First-principles data

r²SCAN gives Pb$_{3}$O$_{4}$ [#135] a volume of 18.8 Å3/atom. Measurements on it find a volume of 18.20 Å³/atom (293 K, diffraction).